First-principles data

Within r2SCAN meta-GGA, the Zr-W-Mo-Re compound Zr4W3Mo3Re2 in No. 12 is found to have a modulus of rigidity of 81 GPa and a Young's modulus of 217 GPa.

In2AlAs3 in C2221 was studied in DD-RSH-CAM with spin-orbit coupling, where its calculated E_gap equals 1.24 eV.

The (110) surface plane of scandium protactinium nitride (ScPa3N4) in No. 129 was studied in r2SCAN meta-GGA, where its workfunction equals 2.26 eV.

Within r2SCAN meta-GGA, CFe2ScSi in No. 63 is found to have an E_form of -0.42 eV per atom.

lithium zinc oxide (Li6ZnO4) in No. 63 was studied in r2SCAN meta-GGA, where its magnetic moment equals 0.00 μ_B/atom.

half-Heusler MgPdSb was studied in r2SCAN+rVV10, where its mass density equals 6.80 g cm⁻³, its energy relative to competing phases equals -48 meV/atom, its cohesive energy of the solid equals 3.67 eV per atom and its electronic density of states at the Fermi level N(EF) equals 0.40 per eV per atom.

Li2S16Si4V7 in No. 6 was studied in r2SCAN+rVV10 (remark: the magnetic order is undecided), where its magnetic moment equals 0.10 μ_B/atom.

Within r2SCAN+U, BaCuLaO6Ti in No. 123 is found to have an incompressibility of 163 GPa.

Within r2SCAN meta-GGA, the (101) surface plane of thallium lanthanum iridium oxide (TlLa16Ir15O48) in No. 2 (remark: may be polar) is found to have a γ_surf of 1.27 J m⁻².

Within r2SCAN+rVV10, cesium rubidium palladium germanide (CsRbPdGe2) in No. 2 is found to have a mass density of 5.01 g cm⁻³, an energy relative to competing phases of 117 meV/atom, a cohesive energy of the solid of 3.07 eV per atom and an electronic density of states at the Fermi level N(EF) of 0.43 per eV per atom.

N17O4Zr19 in No. 160 was studied in r2SCAN meta-GGA, where its E_form equals -2.15 eV per atom.

CaO7PbSb2 in No. 74 was studied in r2SCAN meta-GGA, where its magnetic moment equals 0.00 μ_B/atom.

Within r2SCAN meta-GGA, the (100) surface plane of tin vanadium oxide (SnV2O7) in No. 205 is found to have a γ_surf of 0.58 J m⁻².

Within r2SCAN+rVV10, a (001)-oriented CuAu-type copper thiogallate surface is found to have a valence band maximum below the vacuum level of 4.86 eV.

Within GGA-PBEsol, molybdenum rhenium boride (MoRe2B) in No. 63 (compare: mixture) is found to have a volume V from the PBE functional revised for solids (PBEsol) of 12.40 Å³/atom and a PBEsol formation energy of -0.284 eV per atom.

Within r2SCAN meta-GGA, Al4O12Sr7Te in No. 123 is found to have an E_form of -3.07 eV per atom.

Within r2SCAN+rVV10, CdIn10Se6SnTe12 in No. 1 is found to have an E_form of -0.42 eV per atom.

Within r2SCAN meta-GGA, the (110) surface plane of cadmium zinc sulfide (Cd3ZnS4) in No. 215 is found to have a γ_surf of 0.48 J m⁻².

Within r2SCAN meta-GGA, the (011) surface plane of Zr-Pt-In compound Zr5Pt2In4 in No. 58 is found to have a γ_surf of 1.47 J m⁻².

When LiTaO3 (hexagonal, R3c) is measured, the formation enthalpy is -1419.2 kJ/mol (298 K). Within r2SCAN meta-GGA, ilmenite-type lithium metatantalate is found to have an E_form of -2.89 eV per atom.

Within r2SCAN meta-GGA, O52Si27 in No. 5 is found to have an E_form of -2.95 eV per atom.

In the lab, CaSiO3 (C2/c) shows a bulk modulus of 76 GPa (single crystal, single-crystal XRD in diamond anvil cell to 13.6 GPa). two-layer pseudowollastonite (monocalcium silicate) was studied in r2SCAN meta-GGA, where its incompressibility equals 89 GPa.

Within HSE06 hybrid DFT, PbGe12Si11O48 in C2 is found to have a calculated E_gap of 4.55 eV.

Within HSE06 hybrid DFT, tungsten molybdenum telluride (W2MoTe6) in No. 63 is found to have a calculated E_gap of 1.14 eV.

copper scandium indium oxide (Cu3Sc2InO6) in No. 193 was studied in r2SCAN meta-GGA, where its mass density equals 5.21 g cm⁻³, its energy relative to competing phases equals 35 meV/atom and its cohesive energy of the solid equals 5.42 eV per atom.

K4CaSi2Se2S4 in C2 was studied in HSE06 hybrid DFT, where its magnetic moment equals 0.00 μ_B/atom.

potassium zinc selenide (K2Zn21Se22) in No. 115 was studied in r2SCAN+rVV10, where its mass density equals 5.16 g cm⁻³, its energy relative to competing phases equals 24 meV/atom and its cohesive energy of the solid equals 3.00 eV per atom.

Within HSE06 hybrid DFT, lanthanum bismuth oxide (La6Bi8O21) in No. 12 is found to have a volume per atom of 18.8 Å³/atom.

Within r2SCAN meta-GGA, silver chromium fluoride (Ag3CrF6) in No. 15 is found to have a volume per atom of 13.5 Å³/atom.

Mg3AsI3 in P-3m1 was studied in r2SCAN meta-GGA, where its magnetic moment equals 0.00 μ_B/atom.

EuN2Si in No. 14 was studied in r2SCAN meta-GGA, where its mass density equals 6.41 g cm⁻³, its energy relative to competing phases equals 7 meV/atom and its cohesive energy of the solid equals 5.49 eV per atom.

Within r2SCAN+rVV10, Li3La2As3 in P63/mcm is found to have an E_form of -1.21 eV per atom.